With DFT-PBE, we obtain for Ti2HfCN2 in I4/mmm an a of 3.134 Å, a c-axis lattice parameter of 13.03 Å, a crystallographic density D_x of 8.154 g/cm³ and a mean nearest-neighbor separation of 2.127 Å.

Calculations on Tl-1201 (Sr2CuTlO5) in P4/mmm with MACE-MPA-0 (machine-learned potential) yield a ΔH_f of -1.75 eV per atom.

Calculations on ordered MnSe0.5Te0.5 in P-6m2 (+1% (11-20) biaxial strain) with DFT-PBE yield a strain perpendicular to the (11-20) plane of -0.876 %.

With r2SCAN+D3(BJ), we obtain for Mo3ReS8 in Pmm2 a cell volume per atom of 17.8 Å3/atom.

With DFT-PBE, we obtain for ordered PbS0.5Se0.5 in R-3m (at 1.5 GPa) a calculated VBM–CBM gap of 0.38 eV. Experiment gives PbS0.5Se0.5 (alloy, Fm-3m) at ambient pressure a band gap of 0.33 eV (300 K).

With DFT-PBEsol, we obtain for Ni3SO6 in R3 (at the lattice parameters of Ni3SeO6) (remark: without LO-TO splitting) a maximum zone-center phonon frequency (no LO-TO splitting) of 647 cm^-1.

Calculations on ordered Ba0.5Ca0.5TiO3 in Fm-3m with DFT-PBEsol (remark: without LO-TO splitting) yield a maximum zone-center phonon frequency (no LO-TO splitting) of 811 cm^-1.

Calculations on RbBe2BO3F2 in R32 (at 5 GPa) with DFT-PBEsol yield a cell volume per atom of 10.9 Å3/atom. Measurements on RbBe2BO3F2 (R32) at ambient pressure find a volume of 12.53 Å³/atom (293 K, diffraction).

Calculations on tetrairon nitride in Pm-3m (NM calculation) with PW91 yield a DOS within ~0.2 eV of E_F of 2.238 states/eV per atom and a total energy with respect to the ferromagnetically initialised solution of 426.8 meV per Fe atom.

With DFT-PBEsol, we obtain for HfNb3WC5 in R3m an a of 3.153 Å, a c-axis lattice parameter of 38.51 Å, a crystallographic density D_x of 10.53 g/cm³ and a mean nearest-neighbor separation of 2.213 Å.

Calculations on WHf2SiO8 in Imm2 with DFT-PBEsol yield a DOS within ~0.4 eV of E_F of 0.351 states/eV per atom.

With DFT-r2SCAN, we obtain for Ti3Mo3Co7 in R3m (-0.75% biaxial strain in the (11-20) plane) an a of 4.682 Å, a c-axis lattice parameter of 25.21 Å, a crystallographic density D_x of 8.727 g/cm³, a mean nearest-neighbor separation of 2.450 Å, a smallest first-neighbour distance of titanium of 2.542 Å and a longest center-to-vertex distance in the Ti coordination polyhedron of 2.871 Å.